1. MnFe₂O₅ (Cmcm): r²SCAN largest local magnetic moment (spin contribution) 4.130 μB
2. Co₂ScBaO₅ (P4/nmm): PBE+U largest local magnetic moment (spin contribution) 2.890 μB
3. thortveitite-type V₂Mn₂O₇, +2.4% uniaxial strain along [010]: PBEsol largest local magnetic moment (spin contribution) 3.725 μB, ΔE vs. the undeformed cell 1.771 meV atom⁻¹, axial stress under uniaxial loading (tensile positive) 2.037 GPa [lab value: unstrained V2Mn2O7 (alpha, triclinic, P-1): ordered moment 5.19 μB (single crystal, for Mn, 4 K, single-crystal neutron diffraction refinement)]
4. EuPt2S2Se (P41212): PBE+U largest local magnetic moment (spin contribution) 6.750 μB